Compound; Symmetry; Case; Theory; Remark; Result; experiment
molybdenum nitride MoN; P63/mmc; uniaxial strain ε = +0.8% along [0001]; GGA-PBEsol; -; V/N 9.9 Å³/atom; unstrained MoN (P63mc): volume 10.01 Å³/atom (diffraction)
TaIrSi; Pnma; -; optB88-vdW; -; V/N 15.1 Å³/atom; volume 14.64 Å³/atom (diffraction)
tin platinum selenide SnPtSe4; -; sheet; GGA-PBEsol; without LO-TO splitting; maximum zone-center phonon frequency (no LO-TO splitting) 237 cm-1; -
magnesium zinc oxide Mg2Zn5O7; R3m; -; mBJ; -; effective mass of electrons 0.38 m0; -